Calculated properties

Crystal  Space group  Case  Theory  Theoretical Eg [eV]  measured
CsNa₂BN₂  I4/mmm  -  DD-r²SCANH  4.75  -
Zn4STe3  Pmm2  -  GW (G₀W₀@r²SCAN)  2.07  -
2H-SnS2  P-3m1  +1.6% biaxial strain in the (10-10) plane  HSE06+D3  2.40  unstrained SnS2 (hexagonal, P-3m1): band gap = 2.3 eV
ordered Ga₀.₅Al₀.₅Se  P-6m2  -  LDA (VWN)  1.17  -
KInO₂  P6₃/mmc  +2% biaxial strain in the (11-20) plane, other dimensions held  r²SCAN+D4  2.62  -
thortveitite-type In₂Ge₂O₇  C2/m  +1.5% biaxial strain in the (001) plane, other dimensions held  DFT-HSE06  3.62  unstrained In2Ge2O7 (C2/m): band gap = 4.43 eV
Ca₂IrAgN  P4/mmm  -  DFT-r2SCAN  0.00  -
Ru₃Al₂Si  P4/mmm  -  HSE12  0.00  -
NaPbTeF  P4/nmm  at 6 GPa  DFT-HSE06  1.74  -
Ag2Al3  I4/mmm  on the lattice of Ru2Al3  DFT-HSE06  0.00  -
Zr₂VC₃  P-3m1  -  WC  0.00  -
SnPtS₂Se₂  C2/m  -0.8% uniaxial strain along [001]  PBE0  1.72  -
W₅Mo  P4/mmm  -  DFT-HSE06  0.00  -
SnGeO4  Cmmm  +3% biaxial strain in the (001) plane, other dimensions held  AM05  0.00  -
tetragonal LaVO₄  -  at 4.5 GPa  DD-r²SCANH+SOC  5.63  LaVO4 (monoclinic monazite, P21/c) at ambient pressure: band gap = 3.5 eV (powder)
Cd₂Hg₄SeS₅  Cm  -  GW (G₀W₀@r²SCAN)  0.60  -